| crystal | symmetry | theory | cell volume per atom [Å³/atom] | measured |
|---|---|---|---|---|
| Ni2TiIn | Fm-3m | rev-vdW-DF2 | 14.1 | - |
| delafossite CuGaO2 | R-3m | AM05 | 11.0 | volume = 11.32 Å³/atom (diffraction) |
| half-Heusler YNiSb | - | vdW-DF2 | 23.3 | volume = 20.96 Å³/atom (diffraction) |
| CdI2-type SnSe2 | - | PET-OMATPES (a learned potential that was trained on r²SCAN), at its own relaxed structure and not DFT's | 27.8 | volume = 25.64 Å³/atom (diffraction) |
| Er2CdS4 spinel | - | r²SCAN+D3 | 24.4 | volume = 24.42 Å³/atom (diffraction) |
| IrSe2 | Pnma | DFT (PBEsol) | 19.4 | volume = 19.35 Å³/atom (diffraction) |
| Na3AlF6 | P21/c | SCAN | 11.3 | volume = 11.79 Å³/atom (295 K, diffraction) |
| Pt5Se4 | P2_1/c | PET-OMATPES (a learned potential that was trained on r²SCAN), at its own relaxed structure and not DFT's | 18.8 | volume = 18.35 Å³/atom (diffraction) |
| La3CuGeSe7 | P63 | r²SCAN+D4 | 25.6 | volume = 25.46 Å³/atom (diffraction) |
| antifluorite Li2S | Fm-3m | AM05 | 15.3 | volume = 15.62 Å³/atom (diffraction) |
| B2 TiRu | Pm-3m | AM05 | 14.1 | volume = 14.42 Å³/atom (diffraction) |
| 3C-SiC | F-43m | HSE06+D3 | 10.1 | volume = 10.35 Å³/atom (diffraction) |
| K2CuIn3Se6 | C2/c | vdW-DF-cx | 29.1 | volume = 28.88 Å³/atom (293 K, diffraction) |
| CsCeCdSe3 | Cmcm | HSEsol | 32.8 | volume = 32.91 Å³/atom (153 K, diffraction) |
| A15 Mo3Ga | Pm-3n | DFT (r2SCAN) | 15.1 | volume = 15.05 Å³/atom (35 K, diffraction) |
| ZrI3 | Pmmn | rVV10 | 38.0 | ZrI3 (P63/mcm): volume = 37.78 Å³/atom (diffraction) |